Within DFT (PBEsol), Mg2GeSiN4 [P21, monoclinic] (ε_biax = +0.5% in the (010) plane) is found to have an average electron effective mass of 0.30 m0.
Within PET-OMAD-S (machine-learned potential), Sr5Bi3 [P63/mcm] (+2.25% uniaxial strain along [1-100]) is found to have a volume per atom of 38 Å³/atom.
ZnSe (ε_biax = +1.2% in the (001) plane) was studied in PET-MAD-S 1.6 (machine-learned potential), where its volume per atom equals 23 Å³/atom. Experiment gives unstrained ZnSe (F-43m) a volume of 22.55 Å³/atom (diffraction).
Within DFT (PBE), GeGa2Te4 [I-4m2, tetragonal] (keeping the GeSc2Te4 lattice) is found to have a density of electronic states g(E) within roughly 0.2 eV on either side of the Fermi level of 0.621 states/eV per atom.
ZnO [R-3m, rhombohedral] (keeping the NiO lattice) was studied in DFT (PBE), where its max. Γ phonon freq. (computed cell) equals 556.0 1/cm.
Within r2SCAN meta-GGA, HfO2 [Pca21, orthorhombic] is found to have a Θ_D (elastic) of 500.3 K. In experiments on HfO2 (P21/c), the Debye temperature is 484 K (polycrystal, from elastic constants, from sonic-resonance elastic moduli).
Within PET-OMAD-S (machine-learned potential), SnGe4SSe4 [C2/m, monoclinic] is found to have a lowest optical phonon frequency at Γ (imaginary shown as negative) of -76.81 1/cm.
YScIn2N4 [R-3m] was studied in MACE-MPA-0 (machine-learned potential), where its incompressibility equals 136 GPa.
Cu was studied in EAM (force field), where its polycrystalline longitudinal sound velocity equals 4.735 km/s, its v_t (polycrystal) equals 2.273 km/s and its Θ_D (elastic) equals 334.1 K. In the lab, Cu (Fm-3m) shows a longitudinal speed of sound of 4759 m/s, or 4.759 km/s (293 K), a transverse speed of sound of 2.27 km/s (approximate) and a Debye temperature of 343 K (low-temperature value).
Within DFT (PBE), InGaAl2P4 [Cm, monoclinic] is found to have a volume per atom of 22 Å³/atom.
Within PBEsol+D3(BJ), Ga6Al2TeSe7 [P3m1, trigonal] (ε_biax = +1% in the (10-10) plane) is found to have a reciprocal of the direction-averaged inverse hole effective mass of 0.262 m0.
SbFeO3 [R3c, rhombohedral] was studied in LDA+U, where its magnetic moment per atom equals 0.0 μB per atom.